{"formula": "Sc2Ge2Te5", "sg": "P-3m1", "case": "neutral Sc vacancy, 36-atom cell", "xc": "rev-vdW-DF2", "mean outward shift of the defect site's first shell of neighbours [Å]": 0.118, "largest shift of a host atom [Å]": 0.407}
{"formula": "Hf2ZrTiN4", "sg": "R3m", "case": "neutral Hf vacancy (site 1 of 2), 32-atom cell, from the pure elements", "xc": "PET-OMat-S (machine-learned potential)", "defect formation energy [eV]": 2.34}
{"formula": "HfGeSi2O8", "sg": "C2", "case": "neutral Si vacancy (site 1 of 2), 24-atom cell", "xc": "PBEsol", "net spin moment of the cell [μB]": 4, "largest spin moment on one atom [μB]": 0.573}
{"formula": "Zn2SSe", "sg": "R3m", "xc": "PBEsol", "lattice constant a [Å]": 3.881, "lattice constant c [Å]": 19.04, "density [g/cm³]": 4.851, "mean distance to the nearest neighbour [Å]": 2.347, "shortest distance between two atoms [Å]": 2.314}
{"formula": "NiAs-type SnCu (11-20) surface", "sg": "P63/mmc", "case": "4.1 Å film", "xc": "PBE", "work function [eV]": 4.48}
{"formula": "ilmenite LiNbO3", "xc": "r2SCAN+D3(BJ)", "energy of formation [eV per atom]": -2.78, "experiment": "LiNbO3 (hexagonal, R3c): formation enthalpy -1365.2 kJ/mol (298 K)"}
{"formula": "ilmenite-type MgGeO3 (0001) surface", "sg": "R-3", "case": "9.2 Å film", "xc": "PBE+rVV10L", "remark": "doubtful: it includes the strain energy of another functional's geometry", "surface energy [J/m²]": 1.19}
{"formula": "ZrSnSe4", "sg": "P2/m", "case": "2D form, 1 layer", "xc": "PBE+D3(BJ)", "mean distance to the nearest neighbour [Å]": 2.702, "height between the outermost atoms [Å]": 3.227, "lattice constant a [Å]": 3.728, "lattice constant b [Å]": 6.714}
{"formula": "CoNiAl2", "sg": "P21", "xc": "EAM (force field)", "remark": "without LO-TO splitting", "top optical phonon [cm⁻¹]": 416}
{"formula": "Ga2TeSe", "sg": "P3m1", "xc": "PBE+D3", "computed smallest direct gap [eV]": 0.325, "experiment": "GaTe0.5Se0.5 (alloy, monoclinic, C2/m): band gap 1.8 eV (nanostructure, photoluminescence)"}
{"formula": "BeCoNiGe (110) surface", "sg": "F-43m", "case": "7.7 Å film", "xc": "PBE", "density of states within about 0.2 eV of the Fermi level [states/eV per atom]": 0.455, "largest spin moment on one atom [μB]": 0.000}
{"formula": "TaW", "sg": "Pm-3m", "case": "neutral W vacancy, 32-atom cell", "xc": "PBE", "mean outward shift of the defect site's first shell of neighbours [Å]": -0.063, "largest shift of a host atom [Å]": 0.063}
{"formula": "Ti3GaAl2", "sg": "P2/m", "xc": "MACE-MPA-0 (machine-learned potential)", "bulk modulus [GPa]": 124}
{"formula": "Cd2SeS", "sg": "P-4m2", "case": "neutral Cd vacancy (next to 4 Se), 24-atom cell", "xc": "PBEsol", "computed gap between filled and empty levels [eV]": 0.000}
{"formula": "Sc2In3AlN6", "sg": "P2/m", "xc": "r2SCAN", "remark": "doubtful", "hole mass (harmonic mean over directions) [m_e]": 0.614}
{"formula": "VOTe", "sg": "Cmmm", "xc": "SevenNet-0 (machine-learned potential)", "volume [Å³ per atom]": 18.3}